Q: What does WC give for Sc2Co2Zn (space group Immm)?
A: The density of electronic states g(E) within roughly 0.2 eV on either side of the Fermi level is 0.737 states/eV per atom.

Task: estimate the rev-vdW-DF2 result for FeWO4Cl (space group Pmmn) (spiral magnetic structure, 90° turn angle).
Answer: ⟨dNN⟩ 1.877 angstrom

Q: What does PET-OMAD-S (machine-learned potential) give for Pt2Cu3Al2 (space group R3m)?
A: The atomic volume is 13.5 A^3/atom.

Q: What does r2SCAN meta-GGA give for CsHTe (space group P21/m)?
A: The atomic volume is 40.3 A^3/atom.

Task: estimate the DFT (PBEsol) result for LaPdSi2 (space group Cmcm) (biaxially strained by +1.5% in the (001) plane).
Answer: atomic volume 19.5 A^3/atom

Q: What does r2SCAN meta-GGA give for ordered CdSe0.8Te0.2 (space group I4/mmm)?
A: The mass density is 6.924 g cm⁻³, the ⟨dNN⟩ is 2.814 angstrom, the a-axis length is 4.084 angstrom, the c is 28.92 angstrom and the mean distance between the cadmium site and the 6 closest atoms is 2.890 angstrom.

Task: estimate the HSE06 hybrid DFT result for NaMnAsO4 (space group I-4).
Answer: calculated electronic band gap 3.61 eV

Measurements on unstrained Sr3Al2O6 (Pa-3) find a band gap of 6.3 eV.
Q: What does revPBE0 give for Sr3Al2O6 (space group I4/mmm) (biaxially strained by +2.4% in the (100) plane)?
A: The calculated Eg^dir is 4.574 eV.

Q: What does rev-vdW-DF2 give for Cu2MoCl6 (space group R-3) (-0.75% biaxial strain in the (0001) plane)?
A: The density of electronic states g(E) within roughly 0.2 eV on either side of the Fermi level is 0.478 states/eV per atom, the DOS spin polarization near EF is 99.99 %, the largest atomic spin magnetic moment is 1.746 μB, the strain-induced change in total energy is 0.749 meV per atom and the avg. in-plane stress (+ = tension) is -0.539 GPa.

Q: What does optB88-vdW give for Fe2TeSe6 (space group P42/mnm)?
A: The magnetic moment per atom is 0.51 μ_B/atom.

Q: What does r2SCAN+D3(BJ) give for HfSeS4 (space group P2/m)?
A: The atomic volume is 21.8 A^3/atom.

Task: estimate the DFT (PBEsol) result for InV4NiSe8 (space group F-43m).
Answer: incompressibility 96 GPa

Q: What does DFT (PBEsol) give for Ti4RuCo4Ni (space group P4/mmm)?
A: The E_f is -0.39 eV/atom.

Q: What does SG4 give for Ga4Al3SbAs6 (space group R3m)?
A: The E_f is -0.25 eV/atom.

Q: What does HSE06+D3 give for C6H6N2O5 (space group P21/c) (external pressure of 2 GPa)?
A: The calculated Eg^dir is 4.216 eV.

Q: What does HSE06 hybrid DFT give for La5AgSe8 (space group I-4)?
A: The effective mass of electrons is 0.64 m0.

Task: estimate the r2SCAN meta-GGA result for In3GaAs2Sb2 (space group Pmm2) (biaxially strained by +3% in the (001) plane).
Answer: largest As–ligand distance in the first coordination shell 2.693 angstrom and out-of-plane strain ε⊥ for the (001) orientation -3.278 %

Q: What does DFT (PBEsol) give for MoCo4Pt (space group F-43m) (biaxially strained by +3% in the (001) plane, cell otherwise fixed) (remark: doubtful)?
A: The ⟨dNN⟩ is 2.467 angstrom, the minimum distance from Mo to its nearest neighbors is 2.716 angstrom and the largest Mo–ligand distance in the first coordination shell is 2.882 angstrom.

Q: What does ωB97X give for CsRb2MnO4 (space group I-42m) (external pressure of 1.5 GPa)?
A: The calculated electronic band gap is 9.02 eV.

Q: What does MS-PBEl give for Ti3MoAlCo (space group Amm2) (remark: doubtful: it includes the strain energy of another functional's geometry)?
A: The E_f is -0.33 eV/atom.

As measured, InGaP2 (alloy, F-43m) has an electron mass of 0.092 m_e (film, optically detected cyclotron resonance).
Task: estimate the AM05 result for InGaP2 (space group P3m1) (-0.75% biaxial strain in the (0001) plane).
Answer: effective mass of electrons 0.09 m0

Task: estimate the PET-OMat-S (machine-learned potential) result for Y3GeN (space group Pm-3m).
Answer: modulus of rigidity (Hill average) 54.84 GPa, modulus of elasticity (Hill average) 137.0 GPa, elastic modulus C11 191.2 GPa, elastic modulus C12 40.71 GPa, elastic modulus C44 44.29 GPa and νH 0.249

Experimentally, C4H8N2O3 (P21) at ambient pressure has an optical gap of 4.95 eV (powder, 300 K, optical absorption onset).
Q: What does DSH give for C4H8N2O3 (space group P21) (at 3 GPa)?
A: The calculated electronic band gap is 8.37 eV.

Task: estimate the DFT (PBEsol) result for Cs6TaNbSe8 (space group P-43m).
Answer: atomic volume 39.5 A^3/atom